Calculated properties

crystal, symmetry, case, measured, functional, remark, result
β-Si3N4, P63/m, "(0001) surface, 7.3 Å film", bulk Si3N4 (amorphous): band gap 5.0 eV (approximate value), HSE06@PBE, -, computed Eg 3.3 eV
Ge1 Pt2 Si1, -, "(100)-oriented film, about 7 Å thick ({110} on the underlying tetragonal axes), with Ta for the outermost Ge", -, PBEsol, -, average nearest-neighbor distance 2.478 Å; thickness d from the bottommost to the topmost atom 4.961 Å; nearest-neighbour distance from a substitution site to the rest of the slab 2.485 Å
In1 N6 Sc5, C2/m, -, -, PBEsol, -, effective mass of electrons 0.26 mₑ
loellingite iron diarsenide, -, -, "a = 5.301, b = 5.986, c = 2.882 Å (powder, on the paper's own axes), density 7.47 g/cm³ (loellingite, 298 K)", LDA, -, cell length a 5.218 Å; unit-cell edge length b 5.873 Å; c-axis lattice parameter 2.828 Å; mass density 7.882 g/cm3; average nearest-neighbor distance 2.314 Å; shortest interatomic contact 2.314 Å
Cs2 Rb1, Fmmm, "neutral Cs vacancy defect, 27-atom cell", -, PBEsol, -, mean radial displacement of the defect's first coordination shell (positive outward) -0.065 Å; displacement d_max of the most displaced host atom 0.153 Å
Ba2 La1 Nb1 O6, C2/m, -, -, PBEsol, -, cell length a 10.46 Å; unit-cell edge length b 6.051 Å; c-axis lattice parameter 6.143 Å; mass density 6.288 g/cm3; average nearest-neighbor distance 2.173 Å; β (conventional cell) 125.1 deg
HfMoN2, P-6m2, "(11-20) surface, 6.0 Å film", -, PBE, -, N(E) within ~0.2 eV of EF 0.885 states/eV per atom
chalcopyrite lithium indium ditelluride (110), -, 6.9 Å film, -, PBEsol, doubtful: it includes the strain energy of another functional's geometry, surface energy 0.3 J/m^2
BaSnF4, P4/nmm, "neutral F vacancy (next to 4 Ba), 24-atom cell", -, rev-vdW-DF2, "doubtful: the moment doesn't fit the electron count, so bands are partly filled on this k-mesh", net magnetic moment of the simulation cell (spin only) 0.555 μB; largest on-site spin moment 0.080 μB
Ge1 O8 Si1 Sn2, C2, -, -, PBE, -, average distance from Ge to its 4 nearest neighbors 1.771 Å; average distance from Sn to its 4 nearest neighbors 1.965 Å
Bi3SbS4Br4, Pm, -, -, PET-OMat-S+D3(BJ) (machine-learned potential), -, shear modulus (VRH average) 11.87 GPa; Hill Young's modulus EH 30.58 GPa; highest Γ-point phonon frequency of the simulation cell 311.3 cm-1; energy relative to the composition-weighted average of SbSBr and BiSBr in their Pnma forms 0.64 meV atom⁻¹; Hill-averaged Poisson ratio 0.288
rutile VO2, P42/mnm, "(100) surface, 4.5 Å film", -, PBEsol, -, N(E) within ~0.2 eV of EF 0.391 states/eV per atom; spin polarisation near the Fermi level 97.07 %
Ga2TeSe, P-3m1, -, -, PET-OMat-S+D3(BJ) (machine-learned potential), -, formation energy from the elements -0.4 eV atom⁻¹
Ga4P2AsSb, R3m, "(11-20) surface, 10.0 Å film", -, PBEsol, -, VBM depth below vacuum 4.9 eV
Al6 Zn1, R-3m, "neutral interstitial N, 28-atom cell", -, LDA, -, N(E) within ~0.4 eV of EF 0.356 states/eV per atom
lonsdaleite germanium (0001), -, "9.9 Å film, hydrogen-capped", -, PBEsol, -, surface energy referenced to the bulk and molecular H2 0.306 J/m^2